Simulation summary

A 2D sheet of Bi$_2$Se$_2$Te was studied in LDA (remark: doubtful), where its E$_{vac}$ − E$_{VBM}$ equals 5.57 eV.
Within r2SCAN, SiC in Amm2, No. 38 is found to have an average volume per atom of 10.9 Å^3/atom. Experimentally, SiC (R3m) has a volume of 10.36 Å³/atom (diffraction).
Al6AsP5 in R3 was studied in PBEsol (remark: doubtful), where its index of refraction at 193 nm equals 1.222.
Within PBEsol, the (11-20) surface of RbAu3Si in R3m (17.0 Å film) is found to have an electron work function of 3.30 eV.
K substituting for Sr in BaSrAl4 in F-43m (1 in 4) was studied in PBEsol, where its substitution energy E$_{sub}$ equals 1.28 eV.
V$_7$CrC$_4$O$_4$ in Cm, No. 8 was studied in PBEsol, where its electronic DOS in a window of about ±0.4 eV centered on the Fermi energy equals 0.696 states/eV per atom, its near-E$_F$ spin polarization equals 6.89 % and its largest on-site spin moment equals 0.979 Bohr magnetons.
Within r2SCAN, PtNi$_6$ in R$\bar{3}$, No. 148 is found to have an E$_f$ of -0.04 eV/atom.
The (100) surface of Ca2Ni2Zn in Immm (6.1 Å film) was studied in r2SCAN (remark: doubtful), where its electronic DOS in a window of about ±0.2 eV centered on the Fermi energy equals 0.507 states/eV per atom.